Simulation summary

[r2SCAN] tetragonal CaIn2Ir4Ge4 (I-42m), (001) facet, 13.1 Å film: D(E) averaged from about 0.2 eV below to about 0.2 eV above E_F = 0.409 states/eV per atom
[r2SCAN] padmaite (PdBiSe): lattice constant a = 6.501 Å, ρ = 9.534 g/cm³, mean NN distance = 2.682 Å, average bond length from Se to its 4 closest atoms = 2.678 Å [expt.: a = 6.432 Å, density 9.86 g/cm³ (padmaite, calculated from X-ray cell)]
[rev-vdW-DF2] MgYPdAu, (110) surface slab, about 12 Å thick, with Ag for the outermost Au: D(E) averaged from about 0.2 eV below to about 0.2 eV above E_F = 0.609 states/eV per atom
[r2SCAN+rVV10] trigonal ZrTi2Sn2S10 (P3m1), bromine substituting for sulfur (BrS) (site 6 of 10), 1 in 30 (remark: doubtful): substitution energy = 0.25 eV
[HSE06] tetragonal Tl2HgGeTe4 (I-42m), (001) facet, 10.5 Å film: vacuum work function = 5.22 eV
[PBEsol] monoclinic Ca5MnP4 (Cm), neutral manganese-on-calcium antisite defect (MnCa) (site 3 of 5), 30-atom cell, from the pure elements (remark: not the ground state): E_f = 2.72 eV
[HSE03] monoclinic Pt2Cu3 (C2/m), cobalt substituting for platinum (CoPt), 1 in 12: D(E) averaged from about 0.4 eV below to about 0.4 eV above E_F = 0.344 states/eV per atom, spin polarisation near the Fermi level = -2.13 %, net spin magnetisation per cell = 2.842 Bohr magnetons, largest on-site spin moment = 2.501 Bohr magnetons
[r2SCAN+SOC] CrSi2 (Fddd), neutral Cr-on-Si antisite, 36-atom cell (remark: doubtful): net spin magnetisation per cell = 2.001 Bohr magnetons, largest on-site spin moment = 2.574 Bohr magnetons, largest magnitude of the atomic orbital moment μ_L = 0.011 Bohr magnetons
[PBEsol] monoclinic Ca2ScOsO6 (P2_1/c), (010) facet, 5.6 Å film (remark: not the ground state): ionisation energy = 4.36 eV
[WC] trigonal Mg3LaAl8 (P3), neutral magnesium-on-aluminum antisite defect (MgAl) (site 2 of 4), 36-atom cell: D(E) averaged from about 0.4 eV below to about 0.4 eV above E_F = 0.436 states/eV per atom
[PBEsol] tetragonal LiCaAs (P4/nmm): K_0 = 47 GPa
[HSE06] Ge5Si (C2/m): E_form = 0.01 eV per atom
[AM05] tetragonal LiTl4F5 (I4/m), oxygen substituting for fluorine (OF) (2-fold site), 1 in 15 (remark: doubtful: the moment doesn't fit the electron count, so bands are partly filled on this k-mesh): net spin magnetisation per cell = 0.704 Bohr magnetons, largest on-site spin moment = 0.220 Bohr magnetons
[BEEF-vdW] tetragonal Li2VGeO5 (P4/nmm), bismuth substituting for germanium (Bi_Ge), 1 in 4: net spin magnetisation per cell = 3 Bohr magnetons, largest on-site spin moment = 0.738 Bohr magnetons
[r2SCAN+rVV10] tetragonal Fe2Pd9Ni (P4/mmm), neutral missing nickel atom (VNi), 48-atom cell (remark: doubtful): net spin magnetisation per cell = 42.24 Bohr magnetons
[HSE06] hexagonal Ni5Si (P-62m), (10-10) facet, 11.0 Å film: D(E) averaged from about 0.2 eV below to about 0.2 eV above E_F = 0.634 states/eV per atom
[HSE06] orthorhombic BiAlO3 (Pnma), (100) facet, 10.8 Å film: calculated minimum direct energy gap = 3.566 eV
[PBEsol] orthorhombic Ru2AgCu3 (Amm2), (010) facet, 3.8 Å film: surface energy per unit area = 2.00 J m⁻²
[r2SCAN] CrMnRh4Al2 (P4/mmm), Ni substituting for Cr, 1 in 4: lattice constant a = 4.229 Å, c-axis lattice parameter = 6.009 Å, ⟨d⟩ from the doped site to its 8 NNs = 2.574 Å, per-atom volume change ΔV/V_0 = -0.500 %
[PBEsol] monoclinic In2GeSiO7 (Cm), cadmium substituting for indium (CdIn), 1 in 6: substitution energy = 3.09 eV
[PET-OMAD-S (machine-learned potential)] orthorhombic Ba2AuSe (Cmcm): cell volume per atom = 34.3 A^3/atom
[SevenNet-l3i5 (machine-learned potential)] hexagonal Ta4GaGeC2 (P-6m2): E_form = -0.55 eV per atom
[PBEsol] V6Mo (C2/m) (remark: without LO-TO splitting): highest phonon wavenumber at q = 0 (without LO–TO splitting) = 270 cm⁻¹
[r2SCAN] tetragonal MgAg2GeO4 (I-4), (100) facet, 7.5 Å film: surface energy per unit area = 1.06 J m⁻²
[TM] orthorhombic ordered Hf0.75Zr0.25Ru (Pmmm), neutral missing hafnium atom (VHf) (site 2 of 2), 32-atom cell, from the pure elements (remark: doubtful: it includes the strain energy of another functional's geometry): E_f = 4.74 eV
[HSE06] hexagonal Nb4NiInC2 (P-6m2), neutral indium-on-niobium antisite defect (InNb) (site 2 of 2), 32-atom cell, from the pure elements (remark: doubtful: it includes the strain energy of another functional's geometry): E_f = 2.48 eV
[HISS] Nb3Cr (Fm-3m), (110) surface, 11.2 Å film (remark: doubtful: it includes the strain energy of another functional's geometry): surface energy per unit area = 2.55 J m⁻²
[PBEsol] Sc2Au3In (P-3m1), (10-10) surface, 4.1 Å film: D(E) averaged from about 0.2 eV below to about 0.2 eV above E_F = 0.960 states/eV per atom
[rev-vdW-DF2] monoclinic Ge8S3Se4Te (Cm), antimony substituting for selenium (SbSe) (site 2 of 4), 1 in 12: substitution energy = 1.41 eV
[PBEsol] Y3Au3Ag3In2Ga (Imm2): E_form = -0.57 eV per atom
[MACE-MPA-0+D3(BJ) (machine-learned potential)] monoclinic K2HgCl4 (C2/m): K_0 = 18 GPa
[OFR2] trigonal PtSnTa2Se8 (P3m1), neutral missing tantalum atom (VTa) (site 1 of 2), 36-atom cell: D(E) averaged from about 0.4 eV below to about 0.4 eV above E_F = 0.358 states/eV per atom